Simulation summary

Crystal	Symmetry	Case	Method	Remark	Calculated minimum direct energy gap [eV]	observed
Mg3Al2N4	#15	-1.5% strain applied along the [001] axis	PBE0	-	4.676	-
ordered InP0.8As0.2	#119	+1.5% (001) biaxial strain, out-of-plane dimension fixed	GGA-PBE	doubtful: the gap is so narrow that the bands may be crossed or inverted	0.031	-
K2NaGaCl6	#225	-	PBE+D4	-	2.793	-
ordered Sr0.5Ca0.5H2	#31	at the lattice parameters of BaCaH4	LDA	-	3.419	-
tetragonal perovskite BaTiO3	-	+1.5% (100) biaxial strain, out-of-plane dimension fixed	GW (G₀W₀@PBE)	-	3.739	unstrained BaTiO3 (tetragonal, P4mm): smallest direct gap = 3.05 eV (single crystal, 298 K, from k^2 extrapolation, optical absorption edge)
Rb2GeSe3	#12	-0.8% strain applied along the [001] axis	GGA-PBEsol	-	1.529	-
CsGeI2Br	#47	+1.6% (001) biaxial strain, out-of-plane dimension fixed	GGA-PBE	-	1.766	-
Cd2SSe	Pmn21	-	revPBE	-	0.783	-
MgZnO2	P3m1	-2% biaxial strain in the (10-10) plane	GGA-PBEsol	-	1.635	MgZnO2 (alloy, P63mc): band gap = 4.5 eV (film)
GeTiO4	P312	-1% biaxial strain in the (0001) plane	GGA-PBEsol	-	4.080	-
ZrSiO4	#65	at the lattice parameters of ZrGeO4	GW (G₀W₀@PBE)	-	2.924	-
TiSi4C5	R3m	at 6 GPa	GGA-PBE	-	1.577	-
SnCSi2O8	#156	pressure: 4.5 GPa	r²SCAN	-	3.699	-
AuI	#138	+4.5% equibiaxial strain in (001)	SCAN	-	2.110	-
HfO2	#152	-	GGA-PBE	-	4.649	HfO2 (phase not stated): smallest direct gap = 5.9 eV
ordered WSe1.75Te0.25	#8	-1.2% equibiaxial strain in (100)	TASK	-	1.373	-
In2PBr	#187	-	HSE06@PBE	-	1.046	-
GeSb2Se2Te2	-	2D form	PBE0@PBE	-	0.999	-
NaLaTi2O6	#121	-1.5% strain applied along the [001] axis	r²SCAN	-	2.506	-
ordered Cd0.5Zn0.5Te	#160	-	HSE06@PBE	-	1.537	-
ordered Al1.5Ga0.5O3	#146	pressure: 12 GPa	GW (G₀W₀@PBE)	-	8.024	Al1.5Ga0.5O3 (alloy, R-3c): band gap = 7.88 eV (film, XPS energy-loss onset)
double perovskite LiSr2ReO6	#225	-	PBE0	-	3.907	-
Rb3Cl2Br	#164	at the lattice parameters of Cs3Cl2Br	GW (G₀W₀@PBE)	-	6.643	-
zinc-blende AlP	F-43m	-	GLLB-SC	-	4.735	smallest direct gap = 3.62 eV
Zn2GeHfO6	R3	-0.8% biaxial strain in the (0001) plane	HSE	-	4.875	-
In3Ga2Al3P8	#8	-0.75% equibiaxial strain in (001)	GGA-PBEsol	-	1.340	-
TiSnO4	#31	-	GGA-PBEsol	-	1.801	-
Hg2Mg3S4Se	#160	-	HSE	-	1.117	-
Li2PbWO6	#83	-	GW (G₀W₀@PBE)	-	0.615	-
BiIn3O6	#146	+2% equibiaxial strain in (11-20)	HSE06@PBE	-	3.430	-
ordered Zn0.75Hg0.25Se	#6	-1.5% (010) biaxial strain, out-of-plane dimension fixed	HSE06@PBE	-	1.625	-
W4S5Se3	Cm	Cm order with 25% unlike pairs	HSE06@PBE	-	1.925	-